{"compound": "tetragonal ZnRuTeO6", "space_group": "P42nm", "method": "r2SCAN", "theoretical smallest direct band-gap energy E_g,dir [eV]": 0.91, "theoretical E_gap with SO coupling [eV]": 0.83}
{"compound": "tetragonal Li2BeTiO4", "space_group": "I-4", "method": "r²SCAN + spin-orbit coupling", "SOC-induced valence-band spin splitting [meV]": 7, "spin splitting of the conduction band [meV]": 1}
{"compound": "tetragonal Ta5AlSi2", "space_group": "I4/mcm", "method": "r2SCAN", "density of states at the Fermi level [per eV per atom]": 0.20}
{"compound": "tetragonal LaMg2SnN", "space_group": "P4/mmm", "method": "r2SCAN", "theoretical band-gap energy [eV]": 0.00}
{"compound": "monoclinic RbCuCl3", "space_group": "C2/c", "method": "r²SCAN+U+rVV10", "formation energy from the elements [eV per atom]": -1.38}
{"compound": "orthorhombic Sr3In2Ga3", "space_group": "Cmcm", "method": "r2SCAN", "minimum Ga–Ga interatomic distance [Å]": 2.69, "In–Ga nearest-neighbor distance [Å]": 2.84, "Sr–Ga nearest-neighbor distance [Å]": 3.30}
{"compound": "orthorhombic Ti3S4", "space_group": "Cmmm", "method": "HSE06", "magnitude of the largest Ti magnetic moment within atomic spheres [Bohr magnetons]": 0.91}
{"compound": "triclinic UV3O10", "space_group": "P-1", "method": "r²SCAN+U", "conduction-band density-of-states effective mass [mₑ]": 9.5, "CB effective density of states at 300 K [cm⁻³]": 7.4e+20, "splitting between the lowest CB and the next like-spin CB [eV]": 0.00, "hole mass [mₑ]": 17, "density of states effective mass of holes [mₑ]": 14, "effective DOS N_v (T = 300 K) [cm⁻³]": 1.3e+21}
{"compound": "Na2VO(P2O7)", "space_group": "P4bm", "method": "r²SCAN+U shifted to the HSE06 gap", "direct-transition absorption onset at α = 1 × 10⁴ cm⁻¹ [eV]": 5.44, "theoretical absorption onset relative to the band gap [eV]": 1.06, "direct-transition absorption onset at α = 10 × 10⁴ cm⁻¹ [eV]": 7.30, "α_direct at λ = 589 nm [per μm]": 0.00, "photovoltaic efficiency limit of a 0.5 μm film from direct optical transitions [%]": 0.0}
{"compound": "perovskite BaZrS3", "space_group": "Pnma", "method": "r²SCAN+rVV10 shifted to the HSE06 gap", "real part of the refractive index for E ∥ a at 589 nm": 3.50, "n_b(589 nm)": 3.55, "real part of the refractive index for E ∥ c at 589 nm": 3.50}
{"compound": "orthorhombic CuTaO3", "space_group": "Pnma", "method": "HSE06", "theoretical band-gap energy [eV]": 2.15, "experimental value": "CuTaO3 (R-3c): band gap = 2.23 eV (powder, diffuse reflectance)"}
{"compound": "monoclinic Ni3Pd2Se8", "space_group": "C2/m", "method": "r2SCAN", "theoretical band-gap energy [eV]": 0.00}
{"compound": "hexagonal Y3AgGeS7", "space_group": "P63", "method": "r2SCAN", "conduction-band density-of-states effective mass [mₑ]": 1.8, "CB effective density of states at 300 K [cm⁻³]": 5.9e+19, "energy separation to the next conduction band [eV]": 0.29, "hole mass [mₑ]": 0.99, "density of states effective mass of holes [mₑ]": 1.7, "effective DOS N_v (T = 300 K) [cm⁻³]": 5.4e+19}
{"compound": "rhombohedral AuSn2As", "space_group": "R-3m", "method": "r2SCAN", "optical absorption per unit volume of a small spherical particle in water between 400 and 700 nm [μm²/μm³]": 7.5, "optical absorption per unit volume of a small spherical particle in water between 700 and 1350 nm [μm²/μm³]": 2.1}
{"compound": "Tl2TeI6", "space_group": "P21/c", "method": "r²SCAN+rVV10", "single-crystal elastic constant C44 [GPa]": 10.6, "single-crystal elastic constant C55 [GPa]": 7.9, "single-crystal elastic constant C66 [GPa]": 5.7, "single-crystal elastic constant C15 [GPa]": 1.1, "single-crystal elastic constant C25 [GPa]": 0.0, "single-crystal elastic constant C35 [GPa]": -2.0}
{"compound": "orthorhombic Na2B29", "space_group": "Imm2", "method": "r2SCAN", "occupation n_2p per B atom": 2.3, "mean energy of the filled boron 2p states measured from the Fermi level [eV]": -4.51}
{"compound": "tetragonal CsLi2BaCl5", "space_group": "P4/mmm", "method": "r²SCAN+rVV10", "occupation n_5p per Cs atom": 6.0, "Cs 5p-band center vs. VBM (occupied states) [eV]": -5.71, "occupation n_5p per Ba atom": 6.0, "Ba 5p-band center vs. VBM (occupied states) [eV]": -10.30, "occupation n_3p per Cl atom": 5.8, "Cl 3p-band center vs. VBM (occupied states) [eV]": -1.01}
{"compound": "hexagonal ScIrGa", "space_group": "P-62m", "method": "r2SCAN", "optical absorption per unit volume of a small spherical particle in water between 400 and 700 nm [μm²/μm³]": 14, "optical absorption per unit volume of a small spherical particle in water between 700 and 1350 nm [μm²/μm³]": 5.4}
{"compound": "orthorhombic RbGa3P6O20", "space_group": "C2221", "method": "r²SCAN shifted to the HSE06 gap", "real part of the refractive index for E ∥ a at 589 nm": 1.59, "n_b(589 nm)": 1.58, "real part of the refractive index for E ∥ c at 589 nm": 1.58}
{"compound": "monoclinic KAu(N3)4", "space_group": "C2/c", "method": "r2SCAN", "formation energy from the elements [eV per atom]": 0.50}
{"compound": "orthorhombic CrRuAs2", "space_group": "Pmn21", "method": "r2SCAN", "density of states at the Fermi level [per eV per atom]": 0.37}
{"compound": "rhombohedral TlLaI", "space_group": "R-3m", "method": "r²SCAN+rVV10", "average Bader charge of Tl [e]": -0.90, "average Bader charge of La [e]": 1.61, "average Bader charge of I [e]": -0.71}
{"compound": "tetragonal La2Pt3GaSn4", "space_group": "P-4m2", "method": "r2SCAN", "worst-axis resistivity scaling figure of merit ρ_0 × λ [×10⁻¹⁶ Ω m²]": 46.3}
{"compound": "Cr2ReO6", "space_group": "P42/mnm", "method": "r²SCAN+U", "conduction-band density-of-states effective mass [mₑ]": 2.6, "CB effective density of states at 300 K [cm⁻³]": 1e+20, "splitting between the lowest CB and the next like-spin CB [eV]": 0.00, "energy distance to the bottom of the conduction band of opposite spin [eV]": 0.61, "hole mass [mₑ]": 1.8, "density of states effective mass of holes [mₑ]": 4.4}
{"compound": "CaAg4In2", "space_group": "R-3m", "method": "r2SCAN", "density of states at the Fermi level [per eV per atom]": 0.35}
{"compound": "monoclinic YFeGa4", "space_group": "P21/m", "method": "r2SCAN", "formation energy from the elements [eV per atom]": -0.37}
{"compound": "tetragonal TiVAl6", "space_group": "P4/mmm", "method": "r2SCAN", "minimum Al–Al interatomic distance [Å]": 2.74, "V–Al nearest-neighbor distance [Å]": 2.74, "Ti–Al nearest-neighbor distance [Å]": 2.80}
{"compound": "tetragonal BaCaAl", "space_group": "I4mm", "method": "r2SCAN", "reflectivity at 450 nm [%]": 48, "reflectivity at 550 nm [%]": 54, "reflectivity at 633 nm [%]": 61, "reflectivity at 650 nm [%]": 62}
{"compound": "monoclinic C6H6BClO2", "space_group": "P21/c", "method": "r²SCAN+rVV10", "formation energy from the elements [eV per atom]": -0.49}
{"compound": "tetragonal LaSc2Mg", "space_group": "P4mm", "method": "r2SCAN", "volume [Å3/atom]": 27.7}
{"compound": "tetragonal Eu2ClF3", "space_group": "P-4m2", "method": "r2SCAN", "CBM effective mass [mₑ]": 0.50}
{"compound": "La2Pt3AlSn4", "space_group": "P-4m2", "method": "r2SCAN", "perceptual lightness L*": 76, "colour parameter a*": 0.00, "CIE 1976 b* coordinate": 0.00, "C*_ab": 0.00}